Simulation summary

crystal	space group	case	functional	remark	result	experimental value
B2SbAs	R3m	-	HSE	-	calculated energy band gap 1.35 eV	-
KLaSn2O6	Amm2	at 4 GPa	SevenNet-0+D3(BJ) (machine-learned potential)	-	atomic volume 13.2 Å³ per atom	-
wurtzite GaAs	-	-	GGA-PBEsol	without LO-TO splitting	highest Γ-point phonon frequency 264 cm⁻¹	GaAs (P63mc): highest zone-centre phonon = 267 cm⁻¹ (nanostructure, Raman scattering at room temperature)
GeTi3O8	Pmmm	-	PBE+U	-	CBM effective mass 0.53 m_e	-